DFT results

VC2 (space group P6/mmm), same cell size and shape as VB2 by LDA => magnetization M 0.00 μ_B/atom
Co2B (space group I4/mcm) by HSEsol => magnetization M 0.96 μ_B/atom; vs observed: saturation moment per atom = 0.5222 μB (single crystal, easy-axis spontaneous magnetization from Arrott-Belov plots)